Calculated properties

Q: What does BEEF-vdW give for tetragonal AlLuSe4Zn [I-4, #82]?
A: The volume per atom is 28.7 Å3/atom.

Task: estimate the rVV10 result for orthorhombic C6H2Br2N2O [P2_12_12_1, #19].
Answer: volume per atom 13.8 Å3/atom
As measured, it has a volume of 13.87 Å³/atom (200 K, diffraction).

Task: estimate the DFT-PBEsol result for monoclinic TaV4Zr [Cm, #8].
Answer: volume per atom 15.3 Å3/atom

Task: estimate the DFT-HSE06 result for hexagonal As2CdFr2Zn [P-6m2, #187] (under biaxial strain of +1.5% in the (0001) plane).
Answer: volume per atom 35.4 Å3/atom

Task: estimate the MACE-MPA-0 (machine-learned potential) result for Bi2GeO5 [Cmc21].
Answer: volume per atom 15.2 Å3/atom
Experimentally, it has a volume of 14.46 Å³/atom (diffraction).

Task: estimate the MACE-MPA-0 (machine-learned potential) result for orthorhombic Hf2NPd [Cmcm, #63] (uniaxial strain ε = +1% along [100]).
Answer: volume per atom 15.0 Å3/atom

Task: estimate the optB88-vdW result for Y3Ir2AgIn3 [P-62m] (at 4 GPa).
Answer: volume per atom 21.1 Å3/atom

Task: estimate the DFT-PBEsol result for cubic Br6Cs2Ta [Fm-3m, #225].
Answer: volume per atom 33.4 Å3/atom